Simulation summary

[PET-OMat-S (machine-learned potential)] titanium germanide (Ti₃Ge) in No. 223: volume = 16 Å³ per atom
[MACE-MPA-0 (machine-learned potential)] tungsten titanium silicide (WTi₃Si₄) in No. 6: volume = 14 Å³ per atom
[r2SCAN meta-GGA] lead tin hafnium oxide (PbSnHf₂O₆) in No. 123: volume = 14 Å³ per atom
[DFT (PBE)] hafnium tin oxide (HfSn₃O₈) in No. 115: volume = 12 Å³ per atom
[DFT-LDA] spinel cadmium aluminum oxide in No. 227, under uniaxial strain of -0.8% in the [001] direction: volume = 10 Å³ per atom
[DFT-LDA] strontium zirconium titanium oxide (Sr₂ZrTiO₆) in No. 123: volume = 13 Å³ per atom
[EAM (force field)] L10 PtPd, +0.75% (001) biaxial strain: volume = 15 Å³ per atom
[DFT (PBEsol)] potassium lutetium sulfide (KLuS₂) in No. 166, +1.5% (101̄0) biaxial strain: volume = 24 Å³ per atom; vs lab value: unstrained KLuS2 (R-3m): volume = 24.61 Å³/atom (301 K, diffraction)